Within PBE+D3(BJ), Bi4Sb4S6Te3Se3 (space group Pm) is found to have a mixing energy relative to Bi2Sb2S3Se3 and Bi2Sb2S3Te3 in the Cm structure of 11.07 meV/atom. A sheet of Ge2SSe (space group P21/m) (1 layer) was studied in rev-vdW-DF2, where its CBM depth below vacuum equals 3.48 eV. Within PBEsol, the neutral oxygen vacancy in layered LiTiO2 (space group #166) (supercell size: 28 atoms, reference: pure elements) is found to have a formation enthalpy of 5.83 eV. The (110) surface of rock-salt PbSe (space group Fm-3m) (17.5 Å film) was studied in PBEsol, where its calculated energy band gap equals 0.63 eV. When bulk PbSe (Fm-3m) is measured, the band gap is 0.27 eV (powder, diffuse reflectance). the lithium orthotellurate (10-11) surface (space group #148) (film thickness 10.0 Å) was studied in GLLB-SC, where its calculated Eg (direct) equals 5.341 eV. Within PBE, oP10-chromium tetraboride is found to have a mean atomic volume of 7.4 A^3/atom. Experimentally, CrB4 (Immm) has a volume of 7.45 Å³/atom (diffraction). Within r²SCAN+D3(BJ), a neutral Se vacancy (site 3 of 3) in Ga4TeSe3 (space group P3m1) (32-atom cell, from the pure elements) (remark: doubtful: it includes the strain energy of another functional's geometry) is found to have a formation enthalpy of 3.56 eV. Within PBE+D3(BJ), lithium chloride (space group #186) is found to have a calculated energy band gap of 5.92 eV. In experiments on LiCl (phase not stated), the band gap is 9.4 eV (minimum gap). TiBiFeRuO6 (space group R3) was studied in WC, where its maximum local spin moment equals 3.613 Bohr magnetons and its mixing energy relative to TiBiRu2O6 and TiBiFe2O6 in the R3 structure equals -18.42 meV/atom. the In2GaAl2Sb5 (11-20) surface (space group #160) (film thickness 6.8 Å) was studied in PET-MAD-S 1.6 (machine-learned potential), where its γ_surf equals 0.56 J/m². Within r2SCAN, the neutral carbon vacancy in Re2C (space group #194) (24 atoms per supercell) is found to have an average DOS within approximately ±0.4 eV of the Fermi level of 0.353 states/eV per atom. Within PBEsol, Pb3SeTe2 (space group #164) is found to have a calculated energy band gap of 0.46 eV. The neutral nitrogen vacancy (next to 3 Mg and 1 Sn) in magnesium tin nitride (space group #160) (supercell size: 28 atoms, reference: pure elements) was studied in SevenNet-l3i5 (machine-learned potential), where its formation enthalpy equals 0.55 eV. MgZnO2 (space group #156) was studied in r2SCAN, where its mean atomic volume equals 11.8 A^3/atom. A neutral Sn vacancy in SnSi2O6 (space group C2) (36-atom cell) was studied in PBEsol, where its net spin magnetization integrated over the cell equals 4 Bohr magnetons and its maximum local spin moment equals 0.667 Bohr magnetons. Within HSE06@PBE, the MgCd2ZnS4 (11-20) surface (space group #156) (film thickness 10.0 Å) is found to have a calculated Eg (direct) of 3.122 eV. Within PBE, SiSn (space group #51) is found to have a formation enthalpy of 0.16 eV per atom. Within MACE-MPA-0 (machine-learned potential), InGaScAlO6 (space group #8) is found to have a mean atomic volume of 12.2 A^3/atom. Tellurium-site bromine (next to 2 Mo and 1 W) in a sheet of WMoTe4 (x_Br = 6.25%) was studied in PBE, where its workfunction equals 3.52 eV. Within PBEsol, the (11-20) surface of Ni3N (space group P6322) (9.2 Å film) is found to have a workfunction of 4.31 eV. Within PBEsol, the CuInSSe (11-20) surface (space group #156) (film thickness 8.0 Å) is found to have a CBM depth below vacuum of 4.57 eV. Within PBEsol, the neutral magnesium vacancy (site 2 of 2) in Mg3Zn2O5 (space group #166) (40 atoms per supercell) is found to have a net spin magnetization integrated over the cell of 1.959 Bohr magnetons and a maximum local spin moment of 0.236 Bohr magnetons. the CdSe2O5 (001) surface (space group #15) (film thickness 13.1 Å) was studied in PBEsol, where its average nearest-neighbor distance equals 1.771 Å, its film thickness (nucleus to nucleus) equals 12.09 Å and its smallest interatomic separation equals 1.672 Å. Within r2SCAN, TiPtNiAl3 (space group Amm2) is found to have an average DOS within approximately ±0.2 eV of the Fermi level of 0.474 states/eV per atom.